{"compound": "rock-salt NbN", "method": "LAK", "volume [Å³ per atom]": 11.0, "expt.": "volume = 10.47 Å³/atom (diffraction)"}